Simulation summary

r²SCAN predicts that Sr2Mn2CuAs3 [P63/mmc] has a highest magnetic moment on any atom of 4.07 μB, a μ_0M_s of 0.00 T and an energy of the lowest non-ferromagnetic order relative to the ferromagnetic state of -299 meV per magnetic atom. r²SCAN gives Ba7Mg26P7 [P4/mmm] (remark: the magnetic order is undecided) a highest magnetic moment on any atom of 0.65 μB, a μ_0M_s of 0.03 T and a modulus of the electron spin polarization P(EF) of 26 %. r²SCAN+rVV10 predicts that CrTeCl [P3m1] (remark: the magnetic order is undecided) has a highest magnetic moment on any atom of 3.09 μB, a μ_0M_s of 0.47 T and an energy of the lowest non-ferromagnetic order relative to the ferromagnetic state of 1 meV per magnetic atom. r²SCAN predicts that LiNiZrN2 [P3m1] has a highest magnetic moment on any atom of 0.84 μB, a μ_0M_s of 0.00 T, a modulus of the electron spin polarization P(EF) of 0.0 % and an energy of the lowest non-ferromagnetic order relative to the ferromagnetic state of -1 meV per magnetic atom. As measured, Fe2MnSi (Fm-3m) has a saturation moment per atom of 0.44 μB (L2_1). r²SCAN predicts that Heusler Fe2MnSi has a highest magnetic moment on any atom of 2.76 μB, a μ_0M_s of 0.00 T, a modulus of the electron spin polarization P(EF) of 0.0 % and an energy of the lowest non-ferromagnetic order relative to the ferromagnetic state of -49.6 meV per magnetic atom. r²SCAN gives Lu5YNiCu3 [P4mm] (remark: the magnetic order is undecided) a highest magnetic moment on any atom of 0.18 μB and an energy of the lowest non-ferromagnetic order relative to the ferromagnetic state of -1.1 meV per magnetic atom. r²SCAN+rVV10 predicts that K2MnAuAs [P4/nmm] has a highest magnetic moment on any atom of 3.96 μB, a μ_0M_s of 0.00 T, a modulus of the electron spin polarization P(EF) of 0.0 % and an energy of the lowest non-ferromagnetic order relative to the ferromagnetic state of -368.6 meV per magnetic atom. Experimentally, YNiO3 (phase not stated) has an ordered moment of 1.4 μB (for Ni, Ni2+ site, expanded octahedra, neutron diffraction). r²SCAN+U predicts that YNiO3 [C2/m] has a highest magnetic moment on any atom of 1.44 μB, a μ_0M_s of 0.22 T, a modulus of the electron spin polarization P(EF) of 100 % and an energy of the lowest non-ferromagnetic order relative to the ferromagnetic state of 29.9 meV per magnetic atom. r²SCAN+rVV10 gives Mg2Ti3CoBi3 [P63/mcm] a highest magnetic moment on any atom of 1.07 μB, a μ_0M_s of 0.06 T, a modulus of the electron spin polarization P(EF) of 23 % and an energy of the lowest non-ferromagnetic order relative to the ferromagnetic state of 17 meV per magnetic atom. GGA-PBEsol predicts that Sr2RuRh3 [R-3m] has a highest magnetic moment on any atom of 0.61 μB, a μ_0M_s of 0.11 T, a modulus of the electron spin polarization P(EF) of 11 % and an energy of the lowest non-ferromagnetic order relative to the ferromagnetic state of 10 meV per magnetic atom. r²SCAN predicts that 2H-TaSe2 has a highest magnetic moment on any atom of 0.41 μB, a μ_0M_s of 0.00 T and an energy of the lowest non-ferromagnetic order relative to the ferromagnetic state of -26 meV per magnetic atom. BEEF-vdW predicts that RbNaH3 [Pm-3m] has a highest magnetic moment on any atom of 0.27 μB, a μ_0M_s of 0.12 T, a modulus of the electron spin polarization P(EF) of 100 % and an energy of the lowest non-ferromagnetic order relative to the ferromagnetic state of 18 meV per magnetic atom. When InCrO3 (Pnma) is measured, the ordered moment is 2.5 μB (for Cr, 1.5 K, neutron powder diffraction). r²SCAN+U predicts that InCrO3 [Pnma] has a highest magnetic moment on any atom of 2.41 μB, a μ_0M_s of 0.00 T and an energy of the lowest non-ferromagnetic order relative to the ferromagnetic state of -17 meV per magnetic atom. r²SCAN predicts that Ca3Ni2N3 [I4/mmm] has a highest magnetic moment on any atom of 0.79 μB, a μ_0M_s of 0.00 T, a modulus of the electron spin polarization P(EF) of 0.0 % and an energy of the lowest non-ferromagnetic order relative to the ferromagnetic state of -27 meV per magnetic atom. Experimentally, Cu3Mo2O9 (monoclinic P2_1/m, P21/m) has an ordered moment of 0.57 μB (for Cu, 1.6 K, neutron powder diffraction). r²SCAN gives Cu3Mo2O9 [P-1] (remark: the magnetic order is undecided) a highest magnetic moment on any atom of 0.65 μB, a μ_0M_s of 0.06 T and an energy of the lowest non-ferromagnetic order relative to the ferromagnetic state of -17 meV per magnetic atom. r²SCAN predicts that ThUB24 [P4/mmm] has a highest magnetic moment on any atom of 1.22 μB, a μ_0M_s of 0.00 T, a modulus of the electron spin polarization P(EF) of 0.0 % and an energy of the lowest non-ferromagnetic order relative to the ferromagnetic state of -54 meV per magnetic atom.